Calculations on Ni4SrBa3F16 [#8] with PBE+U yield an atomic volume of 14.9 A^3/atom.

Calculations on ScAlO3 [#156] with LDA yield an atomic volume of 10.6 A^3/atom. In experiments on ScAlO3 (Pnma), the volume is 9.30 Å³/atom (293 K, diffraction).

Calculations on IrAl3 [R-3m] (-2.4% uniaxial strain along [1-100]) with GGA-PBEsol yield an atomic volume of 14.9 A^3/atom.

Calculations on SnO2 (stannic oxide) [#180] with r²SCAN yield an atomic volume of 22.7 A^3/atom. Measurements on SnO2 (P42/mnm) find a volume of 11.92 Å³/atom (diffraction).